DFT-HSE06 run on orthorhombic BaSr3SeTe3 (Amm2) finished: atomic volume = 37.3 Å³/atom
DFT-r2SCAN run on orthorhombic In2GaAlN4 (Imm2) finished: atomic volume = 13.4 Å³/atom
MACE-MPA-0 (machine-learned potential) run on tetragonal Ni2P (I4/mcm) finished: atomic volume = 11.5 Å³/atom [lab value: Ni2P (P-62m): volume 11.17 Å³/atom (diffraction)]
r2SCAN+rVV10 run on monoclinic ReOF4 (C2/c) finished: atomic volume = 13.6 Å³/atom [lab value: volume 14.83 Å³/atom (diffraction)]